First-principles data

Crystal; Symmetry; Case; Functional; Remark; Result; expt.
C49 titanium disilicide; -; -; r2SCAN; -; average DOS within approximately ±0.2 eV of the Fermi level 0.251 states/eV per atom; -
tetragonal LuTiN2; P4/mmm, tetragonal; (1 1 0) surface, thickness t = 8.9 Å; PBEsol; -; "average nearest-neighbour interatomic distance 2.134 angstrom; slab thickness between the outermost nuclei 6.815 angstrom; shortest interatomic distance 1.945 angstrom"; -
tetragonal SnCuO2; P4mm, tetragonal; -; PBE+D3(BJ); -; atomic volume 15.1 Å³/atom; -
SrSi2; P4132; (001) surface, 6.6 Å film; revPBE; doubtful: it includes the strain energy of another functional's geometry; surface energy per unit area 0.72 J/m²; -
cubic LuGa3; Pm-3m, cubic; -; MACE-MPA-0 (machine-learned potential); -; atomic volume 18.6 Å³/atom; volume = 18.11 Å³/atom (diffraction)
rhombohedral Bi3AlO6; R3, rhombohedral; substitutional Pb on the Bi site (site 3 of 3), substituted fraction x = 1/9; PBE; -; "calculated largest spacing between adjacent energy levels near the Fermi level 2.393 eV; calculated HOMO-LUMO gap 0.000 eV"; -
orthorhombic AuGa; Pnma, orthorhombic; (0 1 0) surface, thickness t = 7.5 Å; RPBE; -; WF 4.11 eV; -
orthorhombic BaSrZrTiO6; Pmm2, orthorhombic; -; rigid-ion Morse (force field); doubtful; "arithmetic mean of the Voigt and Reuss shear moduli 95.27 GPa; VRH-averaged elastic modulus E 241.3 GPa; max. Γ phonon freq. (computed cell) 899.9 cm^-1; Poisson's ratio (Voigt–Reuss–Hill average) 0.266; longitudinal wave speed cL in a polycrystal 7.267 km/s; transverse elastic wave velocity in the polycrystal 4.101 km/s"; -
rhombohedral ZnCdTi2O6; R3, rhombohedral; -; PBEsol; -; "arithmetic mean of the Voigt and Reuss shear moduli 53.72 GPa; VRH-averaged elastic modulus E 145.9 GPa; max. Γ phonon freq. (computed cell) 692.3 cm^-1; ZnTiO3–CdTiO3 mixing energy (R-3 endmembers as reference) 9.556 meV/atom; Poisson's ratio (Voigt–Reuss–Hill average) 0.358; longitudinal wave speed cL in a polycrystal 6.600 km/s"; -
monoclinic WMoSe4; C2/m, monoclinic; ultrathin sheet, 1-layer; PBE+D3(BJ); -; ionization potential (IP) 5.17 eV; -
ScPd5I2; I4/mmm; -; PBE+D3(BJ); -; atomic volume 20.0 Å³/atom; -
rhombohedral ZrSSe; R3m, rhombohedral; ultrathin sheet, thickness of 2 layers; LDA; -; calculated band gap 0.40 eV; bulk ZrSSe (alloy, P-3m1): band gap = 1.32 eV (optical absorption)
trigonal K3MgCd2F9; P-3m1, trigonal; -; HSEsol; -; calculated band gap 6.14 eV; -
B20 CoSi; P213; (001) surface, 4.4 Å film; rVV10; doubtful: it includes the strain energy of another functional's geometry; surface energy per unit area 1.98 J/m²; -
tetragonal titanium nitride; I4/mmm, tetragonal; neutral Ti vacancy, in-plane strain: -4.5% biaxial, plane: (001), cell size: 32 atoms, μ_N at the N-rich limit; PBEsol; doubtful: it includes the strain energy of another functional's geometry; defect formation enthalpy ΔHf -0.72 eV; -
tetragonal zirconium silicate; I-4m2, tetragonal; (1 0 0) surface, thickness t = 5.6 Å; SevenNet-0 (machine-learned potential); -; surface energy per unit area 0.42 J/m²; -
TaWAl10; P312; -; PBE; doubtful; average DOS within approximately ±0.4 eV of the Fermi level 0.291 states/eV per atom; -
monoclinic Si3C2Ge; C2, monoclinic; (1 0 0) surface, thickness t = 15.2 Å; PBE; -; ionization potential (IP) 4.71 eV; -
rhombohedral GeBiSbTe4; R3m, rhombohedral; -; rev-vdW-DF2; -; conduction-band effective mass 0.12 m_0; -
trigonal Ag3Zn7; P3m1, trigonal; substitutional Sn on the Zn site (site 6 of 7), with 4.76% tin; PBE; -; "a 2.926 angstrom; c lattice constant 22.07 angstrom; average distance from the dopant site to its 12 nearest neighbors 2.933 angstrom; ΔV/V (per-atom volumes) 3.072 %"; -
trigonal InGa2As3; P3m1, trigonal; neutral In-on-Ga antisite defect (site 2 of 2), 24-atom simulation cell; PBE+D3; -; calculated HOMO-LUMO gap 0.000 eV; -
tetragonal ScGaAl2N4; P4mm, tetragonal; (1 1 0) surface, thickness t = 6.4 Å; PET-OMAD-S (machine-learned potential); -; surface energy per unit area 1.11 J/m²; -
monoclinic Hf2TiVO8; P2/m, monoclinic; neutral Hf vacancy, 24-atom simulation cell; PBE; -; "mean outward displacement of first-shell atoms from the defect site 0.150 angstrom; displacement d_max of the most displaced host atom 0.229 angstrom"; -
FeCo3; Pmmm; (110) surface, 8.0 Å film; EAM (force field); -; surface energy per unit area 1.82 J/m²; -